formula  symmetry  case  experiment  functional  remark  result
Ge2S3Te  R-3m, No. 166  -  -  SevenNet-l3i5 (machine-learned potential)  -  B0 42 GPa
LaLuSe3  C2/m, No. 12  -  -  r²SCAN+D3(BJ)  doubtful: it includes the strain energy of another functional's geometry  formation enthalpy -2.11 eV per atom
LuNi5  P6/mmm, No. 191  -1% uniaxial strain along [1-100]  unstrained LuNi5 (P6/mmm): volume 13.39 Å³/atom (diffraction)  MACE-MPA-0 (machine-learned potential)  -  volume per atom 13.2 Å3/atom
Ti3Sn  Pm-3m, No. 221  -  -  WC  -  N(E) within ~0.2 eV of EF 1.428 states/eV per atom; avg. Fermi velocity vF 1.976 10⁵ m/s
zinc germanium dinitride (ZnGeN2)  R3m, No. 160  +0.8% biaxial strain in the (0001) plane  unstrained ZnGeN2 (Pna21): volume 11.40 Å³/atom (diffraction)  PET-OMAD-S (machine-learned potential)  -  volume per atom 11.6 Å3/atom
Li4NbAg3O8  C2/m, No. 12  -  -  PBEsol  -  ρ 5.553 g/cm3; nearest-neighbor distance averaged over all atoms 2.046 Å; unit-cell edge length a 10.51 Å; length of lattice vector b 6.108 Å; c-axis lattice parameter 5.394 Å; angle between the a and c axes of the conventional cell 98.64 °
K2TaNbO6  Fm-3m  -  -  PBEsol  -  volume per atom 12.6 Å3/atom
NbWMo2Ge8  Pmmm  -  -  AM05  -  N(E) within ~0.4 eV of EF 0.295 states/eV per atom
CaSn2ZnO4  I4mm, No. 107  -  -  MACE-MPA-0 (machine-learned potential)  doubtful: it includes the strain energy of another functional's geometry  formation enthalpy -1.69 eV per atom
Al4P3As  Amm2, No. 38  on the lattice of Al4P3Sb  -  r2SCAN  -  computed energy gap 1.78 eV
GaIn2NAs2  I-4m2, No. 119  -  -  PET-MAD-S 1.6+D3(BJ) (machine-learned potential)  -  B0 80 GPa
SnPt2S2Te3Se  -  two-dimensional (2D) nanosheet, +2.4% uniaxial strain along a shortest lattice vector  -  r2SCAN  doubtful  EA 4.18 eV
W2GeSiO8  Pmmm, No. 47  +6.75% shear strain between [001] and [100]  -  PET-MAD-S 1.6 (machine-learned potential)  -  energy relative to the unstrained structure 22.22 meV atom⁻¹; shear stress 10.38 GPa
TiC  P63mc  -  TiC (Fm-3m): volume 10.13 Å³/atom (diffraction)  PBE  -  volume per atom 11.9 Å3/atom
MgCd2O3  P-3m1, No. 164  +1% biaxial strain in the (0001) plane  -  MACE-MPA-0 (machine-learned potential)  without LO-TO splitting  maximum zone-center phonon frequency (no LO-TO splitting) 484 cm^-1
InAl3PAs3  Cm, No. 8  -  -  PBEsol  -  volume per atom 23.4 Å3/atom
Mg2ZnO3  Immm, No. 71  -  -  rigid-ion Morse (force field)  -  volume per atom 9.4 Å3/atom
BaCdN2C2S2Cl2  Pm, No. 6  on the lattice of BaPbN2C2S2Cl2  -  PBEsol  -  nearest-neighbor distance averaged over all atoms 1.875 Å; mean bond length between the Cd site and its 11 nearest neighbours 3.064 Å
cubic perovskite barium metatitanate  -  -  band gap 3.41 eV (thermal gap from high-temperature equilibrium conductivity (above 600 C), conductivity minimum vs PO2)  GLLB-SC  -  computed smallest direct gap 3.795 eV
In3NPAs  Cm  -0.8% uniaxial strain along [001]  -  PET-OMAD-S (machine-learned potential)  -  volume per atom 22.4 Å3/atom
Bi3Te2O  P-3m1, No. 164  -  -  MACE-MPA-0 (machine-learned potential)  doubtful: it includes the strain energy of another functional's geometry  formation enthalpy -0.35 eV per atom
Hf2N2O  P-3m1, No. 164  -  -  HSE06  -  computed energy gap 2.83 eV
Ga2AlP2As  Imm2  -  -  PBEsol  -  Hill-averaged shear modulus GH 47.40 GPa; isotropic Young's modulus in the Voigt–Reuss–Hill (VRH) scheme 118.8 GPa; reciprocal of the direction-averaged inverse hole effective mass 0.218 mₑ
ZrTiTe4  P-3m1, No. 164  -  -  rev-vdW-DF2  -  formation enthalpy -0.80 eV per atom
AuAg3In4  P3m1, No. 156  +1.6% uniaxial strain along [0001]  -  PBEsol  -  volume per atom 20.3 Å3/atom
LaLuSi2O7  C2, No. 5  +4.5% shear strain between [100] and [010]  -  PBE  -  effective mass of electrons 0.55 mₑ
InAlN2  Pmn21, No. 31  -  Al0.5In0.5N (alloy, wurtzite, P63mc): optical gap 2.56 eV (film, sputtered on sapphire, degenerate n-type 10^20-10^21 cm-3, Burstein-Moss shifted)  PBEsol  -  computed smallest direct gap 0.960 eV
In2GaP3  P3m1, No. 156  -  -  HSE06@PBE  -  computed smallest direct gap 1.287 eV
Ba2ZnBi2  Ibam, No. 72  -  a = 7.28, b = 14.325, c = 7.089 Å (200 K, diffraction, on the paper's own axes)  PBEsol  -  unit-cell edge length a 7.241 Å; length of lattice vector b 14.26 Å; c-axis lattice parameter 7.041 Å; ρ 6.923 g/cm3; nearest-neighbor distance averaged over all atoms 3.041 Å
In4N3Cl3  Cm, No. 8  +0.5% biaxial strain in the (001) plane  -  PBEsol  -  volume per atom 20.7 Å3/atom
Ga3Al3N3As2P  P31m, No. 157  -2.4% biaxial strain in the (0001) plane  -  r2SCAN  -  N(E) within ~0.4 eV of EF 0.098 states/eV per atom; energy relative to the unstrained structure 12.91 meV atom⁻¹; direction-averaged in-plane stress σip (positive for tension) -5.481 GPa
Fe3CoNi2  Pmmm  at 2.5 GPa  -  PBEsol  -  N(E) within ~0.2 eV of EF 0.895 states/eV per atom; spin polarization near EF -56.39 %; maximum local spin moment 2.608 Bohr magnetons